First-principles data

We ran HSE06 hybrid DFT on Cd2O4Ti (Fd-3m) and found that its calculated smallest direct gap is 3.93 eV.
In the lab, As2Zn (P21/c) shows a volume of 23.29 Å³/atom (diffraction). When As2Zn (I4_1/amd) is calculated with r2SCAN+rVV10, the V/N is 22.4 A^3/atom.